Calculated properties

Y2InCl7 in Pnma, No. 62; r2SCAN+rVV10; volume per atom 26.9 Å³/atom [expt.: volume 27.73 Å³/atom (diffraction)]
Sr2CaNbO6 in C2/m; DFT-r2SCAN; volume per atom 14.4 Å³/atom
Ca2NiSn6 in Amm2, No. 38; DFT-r2SCAN; volume per atom 26.1 Å³/atom
NaMn2AsO6 in R3, No. 146; r2SCAN+U; volume per atom 10.6 Å³/atom
La4MgPt in F-43m, No. 216; DFT-r2SCAN; volume per atom 32.0 Å³/atom
Cs2Cd2Po2S in C2/m, No. 12; r2SCAN+rVV10; volume per atom 38.4 Å³/atom
NaTl2ScCl6 in P2_1/c, No. 14; r2SCAN+rVV10; volume per atom 26.3 Å³/atom
LiPuO3 in Pnma, No. 62; r2SCAN+U; volume per atom 12.6 Å³/atom
Fe2Pt8Al in C2/m, No. 12; DFT-r2SCAN; volume per atom 14.7 Å³/atom
Au3Sn2Bi2 in C2/m, No. 12; r2SCAN+rVV10; volume per atom 25.4 Å³/atom
CeAl(BO3)2 in R-3, No. 148; r2SCAN+U; volume per atom 10.4 Å³/atom
BaAg in Pnma, No. 62; DFT-r2SCAN; volume per atom 36.1 Å³/atom [expt.: volume 35.86 Å³/atom (diffraction)]
PdGaAl2 in P21/m; DFT-r2SCAN; volume per atom 16.0 Å³/atom
Li2CdZrSe4 in P2/m; DFT-r2SCAN; volume per atom 21.5 Å³/atom
CaMg4Pd5 in P4/mmm, No. 123; DFT-r2SCAN; volume per atom 16.8 Å³/atom
Na3AcSb2Se6 in C2/m, No. 12; r2SCAN+rVV10; volume per atom 26.9 Å³/atom